First-principles data

WC predicts that a neutral Mg vacancy (site 2 of 3) in Mg3CdZn2O6 (P3m1) (36-atom cell, from the pure elements) (remark: doubtful: it includes the strain energy of another functional's geometry) has an E_f of 8.7 eV.

RPBE gives a V_Ta⁰ center in Li₂TaNbO₆ (R3, No. 146) (40-atom simulation cell, with respect to the elemental phases) (remark: doubtful: it includes the strain energy of another functional's geometry) an E_f of 16.9 eV.

Stillinger-Weber (force field) predicts that Zn₄Te₃Se (Amm2, No. 38) has a mean atomic volume of 27 Å3/atom.

DFT (r2SCAN) predicts that Sc₂YInAl₂N₆ (P1, No. 1) has a mean atomic volume of 13 Å3/atom.

DFT (PBEsol) gives the YAlGe (010) surface (Cmcm, No. 63) (slab thickness = 5.2 Å) a mean nearest-neighbor separation of 2.848 Å, a slab thickness d between the centres of the outermost atoms of 3.319 Å and a separation of the closest pair of atoms of 2.834 Å.

DFT (PBE) gives AlGa₃BAs₅ (R3m, No. 160) (remark: doubtful: the k-mesh, or the interpolation on it, may be too coarse) an a of 4.006 Å and a unit-cell parameter c of 47.66 Å.

DFT (PBEsol) gives the PbSn₂SSe₂ (101̄0) surface (P3̄m1, No. 164) (slab thickness = 7.3 Å) an E_vac − E_VBM of 4.9 eV.

MACE-MPA-0+D3(BJ) (machine-learned potential) gives a V_Li⁰ center in LiH (R3̄m, No. 166) (-2.4% biaxial (111) strain, 54-atom supercell, H-rich conditions) an E_f of 0.5 eV.

DFT (PBE) predicts that MgHgS₂ (R3m, No. 160) has a hole effective mass (harmonic mean over directions) of 0.290 m₀, a Voigt–Reuss–Hill shear modulus of 17.32 GPa, a VRH Young's modulus of 46.83 GPa, a C11 of 82.88 GPa and a C12 of 42.19 GPa.

DFT (PBEsol) predicts that Pt2Au (C2/c) has a mean density of states in a window of roughly ±0.4 eV centred on EF of 1.179 states/eV per atom.

DFT (PBEsol) gives the ScInO₃ (100) surface (C2/m, No. 12) (slab thickness = 17.3 Å) an electron affinity of 4.4 eV.

DFT (PBE) gives a (111) film of Pd (about 9 Å thick, with Pt for the outermost Pd) a mean density of states in a window of roughly ±0.2 eV centred on EF of 2.058 states/eV per atom.

Measurements on H2CdO2 (P-3m1) find a band gap of 4.45 eV (nanostructure, 40 nm, optical absorption). DFT (LDA) gives a V_O⁰ center in β-H₂CdO₂ (biaxial ε∥ = -1.6%, (0001) plane in the ordered lattice's basis, cell size 45 atoms) a theoretical widest DOS gap near the Fermi level EF of 2.049 eV and a theoretical electronic gap between occupied and empty levels of 2.049 eV.

As measured, SnO (P4/nmm) has an electron affinity of 3.8 eV (printed film about 4 nm thick, UPS). PBE+rVV10L predicts that a 2D slab of α-SnO (4 layers thick) has an electron affinity of 4.0 eV.

PBE0 predicts that the In₂CS (112̄0) surface (R3m, No. 160) (slab thickness = 5.8 Å) has a theoretical smallest direct gap of 1.676 eV.

DFT (PBE) gives Y₃Sc₂InN₆ (Cm, No. 8) an enthalpy of formation of -1.4 eV atom⁻¹.